DFT results

monoclinic AgAuSe2 in C2/m, no. 12, same cell size and shape as AgAuS2 / r²SCAN / density of states within about 0.2 eV of the Fermi energy: 0.126 states/eV per atom
tetragonal Ag2AsCuO4 in I-4, no. 82 / MACE-MPA-0 (machine-learned potential) (remark: without LO-TO splitting) / highest Γ-point phonon frequency: 664 cm-1
cubic CHf3N3Zr in Pm-3m, no. 221 / MACE-MPA-0 (machine-learned potential) / formation enthalpy: -1.66 eV atom⁻¹
tetragonal CoKO2 in P4/nmm, no. 129 / r²SCAN (remark: not the ground state) / cell volume per atom: 14.3 Å³ per atom; vs observed: volume = 14.36 Å³/atom (diffraction)
hexagonal TiAs (titanium arsenide) in P6_3/mmc, no. 194, under 7.5 GPa / LDA / density of states within about 0.2 eV of the Fermi energy: 0.372 states/eV per atom
V4Si3Ge in R3 / LAK (remark: doubtful: it includes the strain energy of another functional's geometry) / formation enthalpy: -0.34 eV atom⁻¹
VRuNiAu in Pmmm / PET-OMat-S (machine-learned potential) (remark: without LO-TO splitting) / highest Γ-point phonon frequency: 239 cm-1
tetragonal ordered Sn0.5Ge0.5S2 in I-4, no. 82 / r²SCAN / maximum zone-centre vibrational frequency of the computational cell: 410.1 cm-1 / formation energy referenced to the I-42d phases of GeS2 and SnS2: -4.272 meV atom⁻¹